DFT results

LiBaSeH (P4/nmm) was studied in r2SCAN meta-GGA, where its cell volume per atom equals 23.4 A^3/atom. Ti$_4$ZnInN$_2$ (P$\bar{6}$m2, No. 187) (-2% strain applied along the [1$\bar{1}$00] axis) was studied in HSE06 hybrid DFT, where its cell volume per atom equals 13.4 A^3/atom. Within r2SCAN+D3(BJ)-ATM, InS (R-3m) is found to have a cell volume per atom of 26.7 A^3/atom. When InS (Pnnm) is measured, the volume is 23.29 Å³/atom (diffraction). BaLaN (P4/nmm, No. 129) was studied in DFT (PBEsol), where its cell volume per atom equals 30.2 A^3/atom. Within r2SCAN-L, HfTi3Si2C6 (P3m1) (-0.75% biaxial strain in the (0001) plane) is found to have a cell volume per atom of 12.5 A^3/atom. AgGa2AsTe2 (I-4m2) was studied in PET-OMat-S (machine-learned potential), where its cell volume per atom equals 29.0 A^3/atom. Within DFT (PBEsol), MgLaLuSiO$_6$ (R3, No. 146) is found to have a cell volume per atom of 10.6 A^3/atom. Within r2SCAN meta-GGA, LiZn2ScSe4 (I-42m) is found to have a cell volume per atom of 24.3 A^3/atom.